AgCl₆NaSn₂ in R3, rhombohedral | r²SCAN | cell volume per atom: 29.5 Å3/atom
8H-zinc(II) sulfide, under biaxial strain of +1.6% in the (112̄0) plane, other dimensions fixed | r²SCAN (remark: without LO-TO splitting) | ω_max(Γ): 329 cm^-1 [lab value: unstrained ZnS (F-43m): highest zone-centre phonon = 277 cm⁻¹ (Raman scattering at room temperature)]
CuHf₂Mo in P4/mmm, tetragonal | TM | cell volume per atom: 17.2 Å3/atom
AgCu₄Y in F4̄3m, cubic, in the YPd₄Ag lattice | HISS | density of electronic states g(E) within roughly 0.2 eV on either side of the Fermi level: 0.512 states/eV per atom